First-principles data

Q: What does r²SCAN give for a neutral germanium vacancy (V(Ge)) (site 6 of 9) in Ge9Si7 in No. 160 (48-atom cell, Ge-rich growth conditions) (remark: doubtful)?
A: The formation energy is 2.7 eV.

Task: estimate the LDA result for YZr2N3(001) in No. 139 (slab thickness = 7.0 Å).
Answer: density of states within about 0.2 eV of the Fermi level 0.231 states/eV per atom

Task: estimate the PET-OMat-S (machine-learned potential) result for Pb2CdSe3 in P-3m1.
Answer: volume 28 Å³/atom

Task: estimate the HSE06 result for Cs2MnF2Cl4(100) in No. 139 (slab thickness = 13.8 Å).
Answer: ionization energy 7.6 eV

Q: What does PBEsol give for EuI2(100) in No. 62 (slab thickness = 12.1 Å)?
A: The mean distance to the nearest neighbour is 3.223 Å, the distance between the film's outermost nuclei is 9.491 Å and the shortest distance between two atoms is 3.172 Å.

Q: What does HSEsol give for the (110) surface of RuO2 in P42/mnm (12.6 Å film)?
A: The calculated band gap is 0.0 eV.
Experimentally, bulk RuO2 (P42/mnm) has a band gap of 0 eV (a metal, no gap).

Task: estimate the PET-OMat-S (machine-learned potential) result for ScCoNiGe2 in No. 119.
Answer: bulk modulus 126 GPa

Task: estimate the r2SCAN+rVV10 result for Y3RhAlIn2Ge2 in No. 40.
Answer: volume 21 Å³/atom

Q: What does LDA give for selenium-site sulfur (S(Se)) (next to 3 Pd) in PtPd2Te4Se2 in No. 8 (1 in every 6 substituted) (remark: doubtful: the average over energy may be far from the value at the Fermi level itself, and can even change the other way)?
A: The density of states within about 0.4 eV of the Fermi level is 0.411 states/eV per atom.

Q: What does HSE06 give for the (110) surface of Au8Zn2Sn in C2/m (7.7 Å film) (remark: doubtful: it includes the strain energy of another functional's geometry)?
A: The surface energy is 0.8 J/m2.

Q: What does BLYP give for FeCoHfSi2(100) in No. 119 (slab thickness = 7.5 Å)?
A: The work function is 4.0 eV.

Q: What does MACE-MPA-0+D3(BJ) (machine-learned potential) give for silicon-site gallium (Ga(Si)) (site 2 of 2) in ScSi2NbO8 in No. 82 (1 in every 4 substituted)?
A: The substitution energy is 3.9 eV.

Q: What does r2SCAN+D3(BJ)-ATM give for Ta2W9Mo(10-10) in No. 164 (slab thickness = 11.6 Å)?
A: The density of states within about 0.2 eV of the Fermi level is 0.523 states/eV per atom.

Q: What does r2SCAN+SOC give for Mg2YAu2(100) in No. 139 (slab thickness = 8.1 Å) (remark: doubtful)?
A: The density of states within about 0.2 eV of the Fermi level is 0.495 states/eV per atom.

Task: estimate the PBEsol result for Sc4Ir2Rh in No. 166.
Answer: density of states within about 0.2 eV of the Fermi level 0.551 states/eV per atom

Q: What does r²SCAN give for a neutral Ag vacancy (site 3 of 3) in MgY4Ag5 in P4/mmm (40-atom cell, from the pure elements)?
A: The formation energy is 1.4 eV.

Q: What does r²SCAN give for a neutral Mo vacancy (8-fold site) in Ta2WMo2 in Fmm2 (35-atom cell)?
A: The density of states within about 0.4 eV of the Fermi level is 0.669 states/eV per atom.

Q: What does PBEsol give for SrPt2GaGe in No. 129?
A: The lowest optical phonon at the zone centre (negative if imaginary) is 42.56 cm⁻¹.

Task: estimate the r²SCAN result for Ba3MgGe2 in Ibam.
Answer: formation energy -0.6 eV/atom

Task: estimate the rMS-RPBEl result for uranium-site zirconium (Zr(U)) in UReB3 in No. 194 (1 in every 12 substituted) (remark: doubtful: it includes the strain energy of another functional's geometry).
Answer: substitution energy -0.3 eV

Task: estimate the r²SCAN result for a neutral nitrogen vacancy (V(N)) in LaPdGaN in No. 129 (32-atom supercell).
Answer: density of states within about 0.4 eV of the Fermi level 0.372 states/eV per atom

Task: estimate the PET-OMat-S (machine-learned potential) result for PtCo8 in No. 139.
Answer: formation energy 0.0 eV/atom

Task: estimate the rev-vdW-DF2 result for Sc7Hf2 in No. 162.
Answer: density of states within about 0.4 eV of the Fermi level 1.608 states/eV per atom

Task: estimate the PBEsol result for the (10-10) surface of MoNi5 in P-62m (7.5 Å film).
Answer: calculated band gap 0.0 eV

Task: estimate the rev-vdW-DF2 result for a nanosheet of alpha-SnSe in No. 62 (1-layer-thick film).
Answer: calculated band gap 0.9 eV
In the lab, SnSe (alpha phase monolayer, staggered black-phosphorus type, Pnma) shows a band gap of 2.12 eV (monolayer, film, 4.2 K, scanning tunneling spectroscopy).

Q: What does PET-MAD-S 1.6 (machine-learned potential) give for Pb2HgSnSe4 in No. 10?
A: The shear modulus (Hill average) is 19.14 GPa, the Young's modulus (Hill average) is 51.04 GPa, the highest zone-centre vibration of the computed cell is 139.1 cm⁻¹, the Poisson's ratio (Hill average) is 0.333, the longitudinal speed of sound in a polycrystal is 3.109 km/s and the transverse speed of sound in a polycrystal is 1.555 km/s.

Task: estimate the HSE06 result for ScCrO3(001) in No. 62 (slab thickness = 5.0 Å) (remark: not the ground state).
Answer: net magnetic moment 0.6 μB/atom

Task: estimate the HLE16 result for Sn substituting for Tl in NaMoTl2F6 in Fm-3m (1 in 8).
Answer: net spin moment of the cell 13 μB and largest spin moment on one atom 3.058 μB

Task: estimate the PET-OMat-S (machine-learned potential) result for In substituting for Cd (site 1 of 3) in Mg3Cd3Se2Te4 in P3m1 (1 in 9).
Answer: substitution energy 0.7 eV

Task: estimate the r²SCAN result for SnGe3(010) in No. 44 (H-terminated 20.5 Å slab).
Answer: work function 4.3 eV

Q: What does rev-vdW-DF2 give for a neutral antimony vacancy (V(Sb)) (site 5 of 6) in a sheet of Sb6S4Te5 (30-atom supercell) (remark: doubtful)?
A: The work function is 5.3 eV.

Q: What does vdW-DF-cx give for a neutral tellurium vacancy (V(Te)) (site 2 of 3) in MgZn5S3Te3 in No. 156 (36-atom supercell)?
A: The calculated gap between filled and empty levels is 0.180 eV.